crystal	symmetry	case	method	V/N [Å3/atom]	measured
ScGeTe3	P-31m	-	rev-vdW-DF2	32	-
rhombohedral Tl3AsSe3	R3m, rhombohedral	at a pressure of 1 GPa	OFR2	27	Tl3AsSe3 (R3m) at ambient pressure: volume = 28.50 Å³/atom (diffraction)
tetragonal Au2MgSr	P4/mmm, tetragonal	-	LDA	21	-
orthorhombic Hg6STe5	C222, orthorhombic	-	Stillinger-Weber (force field)	32	-
trigonal Zn2STe	P3m1, trigonal	under uniaxial strain of +2% in the [11-20] direction	MACE-MPA-0 (machine-learned potential)	25	-
orthorhombic CdAu2	Immm, orthorhombic	-	optB88-vdW	19	-
tetragonal Au2TiHf	P4mm, tetragonal	(001)-plane biaxial strain: -0.75%	PBEsol	18	-
rhombohedral Bi2BaS4	R-3m, rhombohedral	-	LDA	26	-